{"formula": "TiTcN2", "sg": "No. 59", "xc": "HSE06", "theoretical energy gap [eV]": 0.00}
{"formula": "Mg2InPN4", "sg": "No. 31", "xc": "HSE06", "theoretical energy gap [eV]": 3.22}
{"formula": "ZrNbNi6", "sg": "No. 187", "xc": "r2SCAN", "theoretical energy gap [eV]": 0.00}
{"formula": "ullmannite-type IrSbSe", "xc": "HSE06", "theoretical energy gap [eV]": 1.91}
{"formula": "inverse spinel Zn2SnO4", "sg": "Imma", "xc": "DD-RSH-CAM with spin-orbit coupling", "theoretical energy gap [eV]": 4.34}
{"formula": "Bi(N3)3", "sg": "No. 2", "xc": "HSE06", "theoretical energy gap [eV]": 2.99}
{"formula": "Zn3InGaO6", "sg": "No. 160", "xc": "DD-r²SCANH with spin-orbit coupling", "theoretical energy gap [eV]": 3.74, "observed": "Zn3InGaO6 (amorphous): optical gap = 2.95 eV (298 K, nominal target composition, film Zn content differs, Tauc plot)"}
{"formula": "rhombohedral Ca3SiO5", "sg": "R3m", "xc": "TASK", "theoretical energy gap [eV]": 5.63}
{"formula": "BaIn2Te4", "sg": "Cccm", "xc": "HSE06", "theoretical energy gap [eV]": 1.65}
{"formula": "Ti3PbC2", "sg": "No. 194", "case": "nonmagnetic calculation", "xc": "r2SCAN", "theoretical energy gap [eV]": 0.00}
{"formula": "Al2IrO6", "sg": "P321", "xc": "r²SCAN+rVV10", "theoretical energy gap [eV]": 0.63}
{"formula": "tetradymite (Bi14Te13S8)", "xc": "HSE06 with spin-orbit coupling", "theoretical energy gap [eV]": 0.06}
{"formula": "Mg4Nb2O9", "sg": "No. 165", "xc": "DD-r²SCANH with spin-orbit coupling", "theoretical energy gap [eV]": 6.46}
{"formula": "Sr4Bi2S", "sg": "No. 139", "xc": "r²SCAN+rVV10", "theoretical energy gap [eV]": 0.85}
{"formula": "Na4AgCl5", "sg": "No. 71", "xc": "an optimally tuned hybrid with spin-orbit coupling", "theoretical energy gap [eV]": 6.19}
{"formula": "CuGaO2", "sg": "No. 33", "xc": "DD-r²SCANH with spin-orbit coupling", "theoretical energy gap [eV]": 1.81, "observed": "band gap = 1.47 eV (powder, diffuse reflectance absorption edge)"}
{"formula": "Ba2Pd3", "sg": "No. 63", "xc": "r2SCAN", "theoretical energy gap [eV]": 0.00}
{"formula": "ordered Hg0.25Zn0.75S", "sg": "No. 31", "xc": "G0W0 with spin-orbit coupling", "theoretical energy gap [eV]": 2.65}
{"formula": "Ti4AlGe7", "sg": "No. 119", "xc": "PBEsol", "theoretical energy gap [eV]": 0.00}
{"formula": "Fr3Sb2Cl9", "sg": "No. 62", "xc": "HSE06", "theoretical energy gap [eV]": 2.99}
{"formula": "Sr3HgGa8(SeO3)16", "sg": "No. 1", "xc": "HSE06", "theoretical energy gap [eV]": 4.18}
{"formula": "orthorhombic BaZn2As2", "case": "start: r²SCAN", "xc": "GW (G0W0@r²SCAN)", "theoretical energy gap [eV]": 0.88, "observed": "BaZn2As2 (tetragonal ThCr2Si2-type (beta), I4/mmm): band gap = 0.23 eV (ceramic, four-probe dc conductivity)"}
{"formula": "SiTeS", "sg": "No. 14", "xc": "HSE06", "theoretical energy gap [eV]": 2.66}
{"formula": "Bi(NS2)8(AsF6)7F6", "sg": "C2/m", "xc": "HSE06", "theoretical energy gap [eV]": 2.80}
{"formula": "Sr7In3N2", "sg": "No. 65", "xc": "r²SCAN+rVV10", "theoretical energy gap [eV]": 0.00}
{"formula": "Cu8Al7VO16", "sg": "No. 166", "xc": "B3LYP", "theoretical energy gap [eV]": 3.17}
{"formula": "Zn16Ga8AsO16N7", "sg": "Pm", "xc": "B3LYP", "theoretical energy gap [eV]": 2.07}
{"formula": "Pb4SeS3", "sg": "R-3m", "xc": "G0W0 with spin-orbit coupling", "theoretical energy gap [eV]": 0.45}
{"formula": "NiAs-type BaO", "xc": "HSE06", "theoretical energy gap [eV]": 3.80, "observed": "BaO (NaCl structure, Fm-3m): band gap = 3.98 eV (2 K, direct, at X)"}
{"formula": "BiO2", "sg": "No. 15", "xc": "HSE06", "theoretical energy gap [eV]": 2.25, "observed": "optical gap = 2.0 eV (monoclinic, powder, UV-Vis diffuse reflectance)"}
{"formula": "AuRhTe4", "sg": "C2/m", "xc": "r²SCAN+rVV10", "theoretical energy gap [eV]": 0.00}
{"formula": "Pt3V(SO4)4", "sg": "P-1", "xc": "r2SCAN", "theoretical energy gap [eV]": 1.31}